When Mg2Pt3O8 [R-3m, no. 166] is calculated with mBJ, the theoretical widest gap near the Fermi level is 2.886 eV and the theoretical gap between filled and empty levels is 2.886 eV.

When NaLiGe2Si2N6 [Cm] is calculated with HSE06@PBE, the theoretical widest gap near the Fermi level is 4.738 eV and the theoretical gap between filled and empty levels is 4.738 eV.

When Si_Al in Ag2GaAlO4 [P-3m1, no. 164] (1 of 4 replaced) is calculated with PBEsol, the theoretical widest gap near the Fermi level is 0.629 eV and the theoretical gap between filled and empty levels is 0.000 eV.

When LuSi2NbO8 [I-4m2] is calculated with PBEsol, the theoretical widest gap near the Fermi level is 2.842 eV and the theoretical gap between filled and empty levels is 2.842 eV.

When GeSi11 [P3m1, no. 156] is calculated with r2SCANh, the theoretical widest gap near the Fermi level is 0.997 eV and the theoretical gap between filled and empty levels is 0.997 eV.

When CdZn3S3Te [P3m1] is calculated with HSE06@PBE, the theoretical widest gap near the Fermi level is 1.001 eV and the theoretical gap between filled and empty levels is 1.001 eV.

When CuGaSe2 (I-42d) is measured, the band gap is 1.66 eV (chalcopyrite). We ran PBEsol+U on chalcopyrite copper gallium diselenide [I-42d, no. 122] and found that its theoretical widest gap near the Fermi level is 0.417 eV and its theoretical gap between filled and empty levels is 0.417 eV.

When an ultrathin sheet of tungsten disulfide is calculated with HSE06, the theoretical widest gap near the Fermi level is 2.572 eV and the theoretical gap between filled and empty levels is 2.572 eV.

Experiment gives undoped Si (Fd-3m) a band gap of 1.17 eV (indirect). We ran revPBE on In_Si in diamond cubic silicon (1 of 32 replaced) and found that its theoretical widest gap near the Fermi level is 0.527 eV and its theoretical gap between filled and empty levels is 0.000 eV.

In experiments on Si0.70Ge0.30 (alloy, amorphous), the optical gap is 1.5 eV (film, hydrogenated amorphous alloy). When Ga_Ge (site 1 of 3) in Ge3Si7 [Cm, no. 8] (1 of 9 replaced) is calculated with rev-vdW-DF2 (remark: doubtful: the cell isn't fully relaxed), the theoretical widest gap near the Fermi level is 0.381 eV and the theoretical gap between filled and empty levels is 0.000 eV.

When Al_In^0 (next to 4 P) in In3Al3P4As2 [Cm, no. 8] (periodic cell with 36 atoms) is calculated with revTPSS, the theoretical widest gap near the Fermi level is 1.610 eV and the theoretical gap between filled and empty levels is 1.610 eV.

We ran r2SCAN+D3(BJ) on V_S^0 in Ga4Se3S [P3m1, no. 156] (periodic cell with 32 atoms) and found that its theoretical widest gap near the Fermi level is 0.502 eV and its theoretical gap between filled and empty levels is 0.502 eV.

When In6P3As2Sb [P-4m2, no. 115] is calculated with LAK, the theoretical widest gap near the Fermi level is 0.704 eV and the theoretical gap between filled and empty levels is 0.704 eV.

We ran PBEsol on Cd_Ga (site 3 of 4) in Ga5Al3N8 [Cm, no. 8] (1 of 10 replaced) (remark: doubtful) and found that its theoretical widest gap near the Fermi level is 2.141 eV.

Experiment gives In0.5Ga0.5N (alloy, wurtzite, P63mc) a band gap of 1.75 eV (film, 295 K, optical absorption). We ran PW91 on InGaN2 [Cm, no. 8] and found that its theoretical widest gap near the Fermi level is 0.464 eV and its theoretical gap between filled and empty levels is 0.464 eV.

We ran PBE on Al_In in Sc3InN4 [I4/mmm, no. 139] (1 of 4 replaced) and found that its theoretical widest gap near the Fermi level is 0.578 eV and its theoretical gap between filled and empty levels is 0.578 eV.

When In2MoO6 [P-31m] is calculated with HSE06@PBE, the theoretical widest gap near the Fermi level is 3.646 eV and the theoretical gap between filled and empty levels is 3.646 eV.

We ran HSE06@PBE on phase III potassium nitrate and found that its theoretical widest gap near the Fermi level is 5.165 eV and its theoretical gap between filled and empty levels is 5.165 eV.

When a neutral Ga vacancy (site 3 of 6) in Ga6PAs3Sb2 [Pmm2] (24-atom cell) is calculated with SCAN, the theoretical widest gap near the Fermi level is 0.228 eV and the theoretical gap between filled and empty levels is 0.000 eV.

When BaS2 (C2/c) is measured, the band gap is 2.7 eV (film, 295 K, optical transmission). When As_S in barium disulfide [C2/c, no. 15] (6.25% As substitution) is calculated with PBEsol (remark: doubtful), the theoretical widest gap near the Fermi level is 0.772 eV.

We ran PBEsol on Mg2ZrTiS6 [R3] and found that its theoretical widest gap near the Fermi level is 1.028 eV and its theoretical gap between filled and empty levels is 1.028 eV.

Experiment gives Si0.5Ge0.5 (alloy, amorphous) an optical gap of 1.43 eV (film, hydrogenated a-Si,Ge:H, about 50 at.% Ge, magnetron sputtered, Tauc plot). We ran r²SCAN on Sb_Si in zinc-blende SiGe [F-43m, no. 216] (1 of 27 replaced) and found that its theoretical widest gap near the Fermi level is 0.774 eV and its theoretical gap between filled and empty levels is 0.000 eV.

Experiment gives Mg0.5Zn0.5O (alloy) a band gap of 4.5 eV (film). When Mg_Zn^0 (site 1 of 2) in MgZnO2 [P-3m1, no. 164] (periodic cell with 48 atoms) is calculated with HSE06@PBE, the theoretical widest gap near the Fermi level is 3.958 eV and the theoretical gap between filled and empty levels is 3.958 eV.

When undoped SiO2 (P42/mnm) is measured, the optical gap is 8.75 eV (single crystal, 290 K, optical absorption threshold). We ran HSE06@PBE on a neutral O vacancy in stishovite (SiO2) [P42/mnm] (24-atom cell) and found that its theoretical widest gap near the Fermi level is 4.930 eV and its theoretical gap between filled and empty levels is 4.930 eV.